DFT results

Cu2HgS2 in C2 was studied in r²SCAN, where its heat of formation equals -0.20 eV atom⁻¹.
HfIrBe in P63/mmc was studied in r²SCAN, where its heat of formation equals -0.69 eV atom⁻¹.
Within r2SCANh, pyrochlore lutetium dititanate is found to have a heat of formation of -3.64 eV atom⁻¹.
orthorhombic SnO·2H<sub>2</sub>O in #36 was studied in r2SCAN+rVV10, where its heat of formation equals -1.08 eV atom⁻¹.
Within r2SCAN+rVV10, trigonal Tl<sub>2</sub>Sr<sub>2</sub>SnS<sub>4</sub> in #164 is found to have a heat of formation of -1.32 eV atom⁻¹.
trigonal AgIrP<sub>2</sub>Se<sub>6</sub> in #163 was studied in r2SCAN+rVV10, where its heat of formation equals -0.20 eV atom⁻¹.
cubic perovskite strontium metasilicate was studied in r²SCAN, where its heat of formation equals -3.00 eV atom⁻¹. As measured, SrSiO3 (C2/c) has a formation enthalpy of -1633 kJ/mol (298 K, Kubaschewski's thermochemical tables).
Within r²SCAN, orthorhombic BeSiO<sub>3</sub> in #20 is found to have a heat of formation of -2.87 eV atom⁻¹.
orthorhombic ZrNiSi in #62 was studied in GGA-PBE, where its heat of formation equals -0.92 eV atom⁻¹.
Within GGA-PBE, Na3CuF6 in P21/c is found to have a heat of formation of -2.25 eV atom⁻¹.
rhombohedral Tm<sub>2</sub>Yb<sub>5</sub>O<sub>8</sub> in #166 was studied in r²SCAN, where its heat of formation equals -3.40 eV atom⁻¹.
orthorhombic K<sub>2</sub>Mo<sub>2</sub>RuAs<sub>3</sub> in #38 was studied in GGA-PBE, where its heat of formation equals -0.41 eV atom⁻¹.
Within GGA-PBE, tetragonal Ag<sub>2</sub>PdTaSe<sub>4</sub> in #121 is found to have a heat of formation of -0.26 eV atom⁻¹.
Within r2SCAN+rVV10, NaSrBi in F-43m is found to have a heat of formation of -0.85 eV atom⁻¹.
Ba2CrRuO6 in Fm-3m was studied in r2SCAN+U, where its heat of formation equals -2.42 eV atom⁻¹.
Within r2SCAN+rVV10, hexagonal Cs<sub>2</sub>Ni<sub>2</sub>I<sub>3</sub>Br<sub>3</sub> in #194 is found to have a heat of formation of -1.06 eV atom⁻¹.
Within GGA-PBE, K2HfSe3 in C2/c is found to have a heat of formation of -1.35 eV atom⁻¹.
tetragonal MnNi<sub>3</sub>N in #123 was studied in r²SCAN, where its heat of formation equals -0.13 eV atom⁻¹.
Within r²SCAN, monoclinic Mg<sub>3</sub>SiS<sub>4</sub>I<sub>2</sub> in #5 is found to have a heat of formation of -1.19 eV atom⁻¹.
CsSrBi in P63/mmc was studied in r2SCAN+rVV10, where its heat of formation equals -0.83 eV atom⁻¹.
trigonal UPtAsH in #156 was studied in r²SCAN, where its heat of formation equals -0.80 eV atom⁻¹.
MnAg9O2 in P-3m1 was studied in r²SCAN, where its heat of formation equals -0.48 eV atom⁻¹.
tetragonal divanadium hydride in #141 was studied in r²SCAN, where its heat of formation equals -0.18 eV atom⁻¹.
hexagonal elpasolite Cs<sub>2</sub>NaCrF<sub>6</sub> was studied in r2SCAN+U, where its heat of formation equals -3.14 eV atom⁻¹.
La8I7 in P-6m2 was studied in r2SCAN+rVV10, where its heat of formation equals -1.12 eV atom⁻¹.
rhombohedral Eu<sub>2</sub>PtSbCl in #160 was studied in r²SCAN, where its heat of formation equals -1.57 eV atom⁻¹.
Within r2SCAN+rVV10, RbY3Te5 in C2/m is found to have a heat of formation of -1.66 eV atom⁻¹.
Within GGA-PBE, monoclinic DyMoB<sub>3</sub> in #11 is found to have a heat of formation of -0.62 eV atom⁻¹.
orthorhombic barium titanium selenide in #36 was studied in r2SCAN+rVV10, where its heat of formation equals -1.78 eV atom⁻¹.
Within r2SCAN+rVV10, tetragonal LuAgOSe in #129 is found to have a heat of formation of -2.12 eV atom⁻¹.
rhombohedral Ag<sub>3</sub>AuS<sub>2</sub> in #166 was studied in r2SCAN+rVV10, where its heat of formation equals -0.03 eV atom⁻¹.
tetragonal tantalum oxide trifluoride in #87 was studied in r2SCAN+rVV10, where its heat of formation equals -3.40 eV atom⁻¹.